HfScBa2O6 [Fm-3m] by SevenNet-l3i5 (machine-learned potential) -> E_f -3.10 eV per atom
AuNb [Pmma] by PBEsol (remark: without LO-TO splitting) -> highest optical phonon frequency at Γ 205 cm⁻¹
W2HfO8 [P-3m1], +1.6% biaxial strain in the (0001) plane, other dimensions held by DD-r²SCANH -> computed band-gap energy 6.85 eV
VInCaF6 [P312] by HSE06 -> E_f -3.21 eV per atom
orthorhombic LuLaO3, +2% biaxial strain in the (001) plane, other dimensions held by r2SCAN -> mean nearest-neighbor separation 2.263 Å, smallest first-neighbour distance of lutetium 2.219 Å, longest Lu bond length in the first coordination shell 2.271 Å
PdBaAs [P-6m2] by PBEsol -> N(E) within ~0.2 eV of EF 0.680 states/eV per atom, mean Fermi velocity ⟨vF⟩ 4.132 10⁵ m/s, ħω_p (directional average) 4.270 eV, Drude ħω_p (ab-plane component) 5.135 eV, intraband plasma frequency ωp (E ∥ c) 1.397 eV, mean ρ0 × λ over crystal directions 17.04 10⁻¹⁶ Ω m²
AuLaSi [Pmmm], on the lattice of LaZnSi by HSE06 -> computed band-gap energy 0.00 eV
Ga4La4SeS [C2/m] by rev-vdW-DF2 -> computed band-gap energy 0.00 eV
Hf6SeS5 [P-62m] by PBEsol -> N(E) within ~0.4 eV of EF 0.304 states/eV per atom, Hill shear modulus 99.42 GPa, E_VRH 246.6 GPa, highest Γ-point phonon frequency of the simulation cell 338.3 cm⁻¹, enthalpy of mixing ΔH_mix from the P63/mmc end members HfSe and HfS 10.04 meV per atom, isotropic Poisson ratio (VRH) 0.240
Sn4Ca2SeS5 [Cmmm] by rev-vdW-DF2 -> E_f -1.13 eV per atom
Al2PtCu [Cmmm], on the lattice of IrPtAl2 by vdW-DF -> N(E) within ~0.2 eV of EF 0.266 states/eV per atom, mean Fermi velocity ⟨vF⟩ 8.463 10⁵ m/s
PtSnGe [F-43m] by r2SCAN -> N(E) within ~0.2 eV of EF 0.353 states/eV per atom, mean Fermi velocity ⟨vF⟩ 8.344 10⁵ m/s, Hill shear modulus 18.72 GPa, E_VRH 53.31 GPa, single-crystal elastic constant C11 149.4 GPa, single-crystal elastic constant C12 100.2 GPa
Al3Co2Cu [P4/mmm], on the lattice of AgCo2Al3 by MS2 -> computed band-gap energy 0.00 eV
Ca2CuZn3 [R-3m] by PBEsol -> min. optical phonon freq. at Γ (imag. as negative) 103.8 cm⁻¹, phonon-limited in-plane resistivity ρab at 300 K 14.53 μΩ-cm, ρph(300 K) along c 17.37 μΩ-cm, λ 0.399, electron mean free path at 300 K 7.804 nm
YInSe2 [Amm2] by MVS (remark: doubtful) -> CBM effective mass 0.45 m_0
RbCsGeCl4 [I4mm], +2% uniaxial strain along [110] by HSE06 (remark: without LO-TO splitting) -> highest optical phonon frequency at Γ 212 cm⁻¹
CdCa2TeO6 [R3] by LDA -> E_f -2.31 eV per atom
Zn2BeTe3 [P3m1] by LDA+U (remark: without LO-TO splitting) -> highest optical phonon frequency at Γ 476 cm⁻¹
Pt2Al3 [P-3m1] by PBEsol -> V/N 15.9 Å3/atom
HfSr2Se4 [I4/mmm] by OFR2 -> E_f -1.74 eV per atom
Al4Zn3Ba [P4/mmm] by r²SCAN+SOC -> computed band-gap energy 0.00 eV
AlIn3P4 [I-42m], -0.8% biaxial strain in the (100) plane by r²SCAN+D3(BJ)-ATM -> computed band-gap energy 1.68 eV; vs observed: AlIn3P4 (alloy, P63mc): band gap = 2.05 eV (nanostructure, 300 K, cathodoluminescence)
Zn2CdBeSe4 [R3m] by r²SCAN+D3(BJ)-ATM+SOC -> CBM effective mass 0.15 m_0
K2Li2SSe [P4mm] by r2SCAN -> V/N 22.9 Å3/atom
TiNb6Ga [Amm2] by PBEsol -> E_f -0.10 eV per atom
MgZn4O5 [I-4m2] by vdW-DF2 (remark: without LO-TO splitting) -> highest optical phonon frequency at Γ 575 cm⁻¹
Ru2LaGeSi [I4mm], on the lattice of LaCo2GeSi by PBEsol -> phonon-limited in-plane resistivity ρab at 300 K 25.39 μΩ-cm, ρph(300 K) along c 12.43 μΩ-cm, λ 0.403, electron mean free path at 300 K 7.137 nm
AuKICl [R3m] by LDA (remark: doubtful) -> hole effective mass mh* harmonically averaged over directions 1.770 m_0
GaAlAsSb [Pmc21], +1% biaxial strain in the (100) plane by PBEsol -> V/N 26.0 Å3/atom
Sc2MoAlGa2 [C2/m] by r2SCAN -> V/N 17.6 Å3/atom
BaYAgSTe2 [Cmcm] by r2SCAN -> hole effective mass mh* harmonically averaged over directions 0.373 m_0, Hill shear modulus 26.42 GPa, E_VRH 66.18 GPa, highest Γ-point phonon frequency of the simulation cell 231.5 cm⁻¹, isotropic Poisson ratio (VRH) 0.253, polycrystalline longitudinal sound velocity 3.707 km/s
MoW2S6 [Cm], +2.4% biaxial strain in the (001) plane, other dimensions held by MS-B86bl -> computed band-gap energy 0.98 eV